{"formula": "CaGePt2Zn", "sg": "P4/nmm, tetragonal", "xc": "r²SCAN", "density [g/cm³]": 10.23, "mean distance to the nearest neighbour [Å]": 2.616, "lattice constant a [Å]": 4.131, "lattice constant c [Å]": 10.81, "mean distance from the Ge site to its 5 nearest neighbours [Å]": 2.497}
{"formula": "V3Ru2", "sg": "P4/mmm", "xc": "GGA-PBEsol", "volume [Å³ per atom]": 13.0}
{"formula": "Au2HPSe4", "sg": "P1, triclinic", "xc": "MS-PBEl", "remark": "doubtful: it includes the strain energy of another functional's geometry", "formation energy [eV per atom]": 0.02}
{"formula": "CoGeZr2", "sg": "P2_1/m, monoclinic", "case": "(010) biaxial strain, ε = +1%", "xc": "PET-OMat-S (machine-learned potential)", "energy relative to the unstrained cell [meV/atom]": 1.545, "mean in-plane stress, positive in tension [GPa]": 1.324}
{"formula": "C32H16B2Co2O8", "sg": "P-1, triclinic", "case": "uniaxial strain ε = +2.4% along [100]", "xc": "SG4", "calculated band gap [eV]": 1.61}
{"formula": "β-acetonitrile (C2H3N)", "case": "uniaxial strain ε = +1.5% along [010]", "xc": "HSE06+D3", "mean transverse strain [%]": -0.368}
{"formula": "BrCl3W", "sg": "C2/m, monoclinic", "case": "pressurized to 2 GPa", "xc": "r2SCAN+D3(BJ)", "calculated smallest direct gap [eV]": 0.459}
{"formula": "CdLa2O6Pt", "sg": "R-3, rhombohedral", "case": "uniaxial strain ε = +2.4% along [1-100]", "xc": "B3LYP", "calculated band gap [eV]": 3.74}
{"formula": "Nb3Mo2Cu2", "sg": "R3m", "case": "at 4.5 GPa", "xc": "r²SCAN", "volume [Å³ per atom]": 15.6}
{"formula": "ordered AlAs0.375Sb0.625", "sg": "R3m, rhombohedral", "case": "pressurized to 8 GPa", "xc": "r²SCAN", "hole mass (harmonic mean over directions) [m_e]": 0.318}
{"formula": "FeNiPdPt", "sg": "P2/m, monoclinic", "xc": "r2SCAN+rVV10", "density of states within about 0.2 eV of the Fermi level [states/eV per atom]": 0.697, "mean Fermi velocity [10⁵ m/s]": 4.050, "spin polarisation near the Fermi level [%]": -57.88, "largest spin moment on one atom [μB]": 3.300}
{"formula": "Ba5Bi2OS", "sg": "P4/mmm", "xc": "TASK", "mean electron effective mass [electron masses]": 0.31}
{"formula": "S2Se2VZr", "sg": "P-3m1, trigonal", "case": "pressurized to 2 GPa", "xc": "rev-vdW-DF2", "remark": "doubtful: the average over energy may be far from the value at the Fermi level itself, and can even change the other way", "density of states within about 0.2 eV of the Fermi level [states/eV per atom]": 0.363, "spin polarisation near the Fermi level [%]": 34.91}
{"formula": "ordered ZnS0.25Se0.75", "sg": "Pmm2, orthorhombic", "xc": "GLLB-SC", "hole mass (harmonic mean over directions) [m_e]": 0.303}
{"formula": "MnSe4SiTl2", "sg": "I-42m, tetragonal", "xc": "LDA", "remark": "doubtful: it includes the strain energy of another functional's geometry", "formation energy [eV per atom]": -0.32}
{"formula": "Al6Cu2NiPt", "sg": "P3m1, trigonal", "case": "(0001) biaxial strain, ε = +0.5%", "xc": "AM05", "density of states within about 0.2 eV of the Fermi level [states/eV per atom]": 0.196}
{"formula": "L12 Co3Ti", "case": "uniaxial strain ε = +2.4% along [111]", "xc": "EAM (force field)", "volume [Å³ per atom]": 12.8, "experimental value": "unstrained Co3Ti (Pm-3m): volume = 11.80 Å³/atom (diffraction)"}
{"formula": "Ir6TaW", "sg": "P-6m2, hexagonal", "xc": "SevenNet-0 (machine-learned potential)", "volume [Å³ per atom]": 15.1}
{"formula": "Au2CdS3SeSi", "sg": "Cm, monoclinic", "xc": "GW (G₀W₀@HSE06)", "onset of strong absorption (10 per μm) [eV]": 3.316, "reflectance at 589 nm [%]": 22.87, "refractive index at 589 nm": 2.833, "extinction coefficient at 589 nm": 0.015, "refractive index at 193 nm": 2.155, "extinction coefficient at 193 nm": 1.628}
{"formula": "Hg2S2SeZn", "sg": "C2, monoclinic", "xc": "AK13", "calculated band gap [eV]": 1.82}
{"formula": "Ge2Te4Ti", "sg": "C2/m, monoclinic", "xc": "PBEsol+DMFT", "largest lasting moment of a d shell in the paramagnet [μB]": 0.191, "largest instantaneous moment of a d shell [μB]": 1.550, "mass enhancement of the quasiparticles": 1.193}
{"formula": "Co4Fe5Ni", "sg": "P2/m, monoclinic", "xc": "PET-OMat-S (machine-learned potential)", "bulk modulus [GPa]": 174}
{"formula": "Zr3TiO8", "sg": "I-42m", "xc": "r²SCAN", "hole mass (harmonic mean over directions) [m_e]": 1.685}
{"formula": "Ti2RuC", "sg": "P63/mmc", "xc": "PET-OMat-S (machine-learned potential)", "shear modulus (Hill average) [GPa]": 60.33, "Young's modulus (Hill average) [GPa]": 164.2, "elastic constant C11 [GPa]": 308.3, "elastic constant C12 [GPa]": 132.1, "elastic constant C13 [GPa]": 133.4, "elastic constant C33 [GPa]": 365.4}
{"formula": "SeSnTe", "sg": "C2/m, monoclinic", "case": "(100) biaxial strain, ε = -1%", "xc": "LDA", "volume [Å³ per atom]": 27.1}
{"formula": "BiGaNa", "sg": "C2/m, monoclinic", "case": "shear strain of +2.4% between the [100] and [010] directions", "xc": "TASK", "density of states within about 0.2 eV of the Fermi level [states/eV per atom]": 0.022}
{"formula": "Ge2Si11C", "sg": "Imm2", "xc": "GGA-PBEsol", "density of states within about 0.4 eV of the Fermi level [states/eV per atom]": 0.078}
{"formula": "antifluorite Mg2Si", "xc": "r²SCAN", "calculated band gap [eV]": 0.44, "experimental value": "band gap = 0.77 eV (antifluorite, 0 K, indirect)"}
{"formula": "Na2Te5", "sg": "C2/m, monoclinic", "xc": "LDA", "remark": "doubtful: it includes the strain energy of another functional's geometry", "formation energy [eV per atom]": -0.33}
{"formula": "Hf4N3", "sg": "R-3m, rhombohedral", "xc": "GGA-PBEsol", "formation energy [eV per atom]": -1.73}
{"formula": "Co3Ni3Cu2", "sg": "Pmn21", "xc": "GGA-PBEsol", "lattice constant a [Å]": 8.058, "lattice constant b [Å]": 4.965, "lattice constant c [Å]": 4.249, "density [g/cm³]": 9.379, "mean distance to the nearest neighbour [Å]": 2.435, "shortest distance from Ni to its first shell of neighbours [Å]": 2.432}
{"formula": "Cd2Mn2SSe3", "sg": "P1, triclinic", "case": "uniaxial strain ε = +2.4% along [001]", "xc": "r²SCAN", "lattice constant a [Å]": 4.137, "lattice constant b [Å]": 6.810, "lattice constant c [Å]": 7.452, "density [g/cm³]": 4.774, "mean distance to the nearest neighbour [Å]": 2.529, "shortest distance from S to its first shell of neighbours [Å]": 2.457}